Calculated properties

Within vdW-DF2, platinum diselenide (PtSe2) in P-3m1 is found to have a ΔEf of -0.36 eV atom⁻¹.

ScSI in Pmmn (structure relaxed with r2SCAN+rVV10) was studied in DD-RSH-CAM with spin-orbit coupling, where its calculated band gap equals 3.17 eV.

In the lab, K3Cu3Th2S7 (Cmcm) shows an optical gap of 2.49 eV (at an unstated temperature, by optical spectroscopy). Within an optimally tuned hybrid with spin-orbit coupling, K3Cu3Th2S7 in Cmcm (on the r2SCAN structure) is found to have a calculated band gap of 2.79 eV.

Experiment gives TbB4 (P4/mbm) a = 7.119, c = 4.029 Å (295 K, synchrotron powder XRD). Within vdW-DF2, terbium tetraboride (TbB4) in P4/mbm is found to have a lattice constant a of 7.175 Å and a c-axis length of 4.087 Å.